First-principles data

| Formula | Space group | System | Theory | Remark | Result | measured |
|---|---|---|---|---|---|---|
| trigonal B$_{2}$BaF$_{8}$ | P-3m1 | - | r2SCAN+rVV10 | - | volume per atom 13.3 Å^3/atom | B2BaF8 (C2/m): volume 12.61 Å³/atom (200 K, diffraction) |
| murdochite-type Mg$_{6}$MnO$_{8}$ | - | - | PET-OMat-S (machine-learned potential) | without LO-TO splitting | top zone-centre optical mode 586 cm⁻¹ | - |
| orthorhombic Ca$_{2}$SnO$_{4}$ (calcium orthostannate) | Pbam | +3% biaxial strain in the (010) plane | rigid-ion Morse (force field) | - | volume per atom 13.5 Å^3/atom | unstrained Ca2SnO4 (Pbam): volume 13.02 Å³/atom (diffraction) |
| hexagonal GeMn$_{3}$NiO$_{7}$ | P6$_{3}$ | - | PBE+U | - | magnetic moment per atom 1.25 μB per atom | - |
| hexagonal Mn-Pd compound MnPd$_{3}$ | P6$_{3}$/mmc | - | DFT-r2SCAN | - | magnetic moment per atom 1.26 μB per atom | - |
| tetragonal Al$_{3}$Ga$_{2}$N$_{4}$P | I-4m2 | - | DFT-r2SCAN | - | calculated band gap 0.30 eV | - |
| monoclinic C$_{16}$H$_{6}$Cl$_{2}$N$_{4}$ | P2$_{1}$/c | at 1 GPa | r2SCAN+D3(BJ) | doubtful: the cell may not be fully relaxed | c lattice constant 8.845 angstrom | - |
| triclinic SrAg$_{2}$BiF$_{8}$ (strontium silver bismuth fluoride) | P-1 | - | DFT-PBEsol | - | E$_{form}$ -2.18 eV/atom | - |
| orthorhombic Ag$_{2}$PbSSe$_{2}$ | Cmc2$_{1}$ | - | rSCAN | doubtful: the gap is so narrow that the bands may be crossed or inverted | calculated band gap 0.03 eV | - |
| cubic potassium manganese chloride | - | - | PBEsol+U | - | largest local magnetic moment (spin contribution) 4.513 μ_B | KMnCl3 (orthorhombic, Pnma): ordered moment 3.78 μB (for Mn, 1.4 K) |
| RbCoBiCl6 | P312 | spins ferromagnetic | vdW-DF | doubtful: it relaxed to a cell whose proportions differ from the given one's by over 8% | magnetic moment per atom 0.33 μB per atom | - |
| monoclinic HfZrB (hafnium zirconium boride) | P2$_{1}$/m | P21/m order with 64% unlike pairs | vdW-DF3-opt1 | - | DOS near E$_{F}$ (about ±0.4 eV) 0.650 states/eV per atom | - |